Simulation summary

Measurements on CaMoO4 (tetragonal scheelite, I41/a) find a band gap of 4.5 eV (single crystal, optical absorption). Calculations on CaMoO4 (P2/c) with GW (G0W0@HSE06) yield a calculated minimum direct band gap of 5.284 eV. With DFT-LDA, we obtain for TiAuIn (F-43m) a calculated minimum direct band gap of 0.727 eV. With DFT (r2SCAN), we obtain for InGa3NAs3 (Pm) (+2% biaxial strain in the (010) plane) a d_max from As to its first coordination shell of 2.706 Å and a perpendicular strain ε_⊥ along the (010) normal of -1.115 %. Calculations on Cr3Bi2 (R-3m) with hybrid DFT (HSE06) yield an enthalpy of formation of 1.08 eV per atom.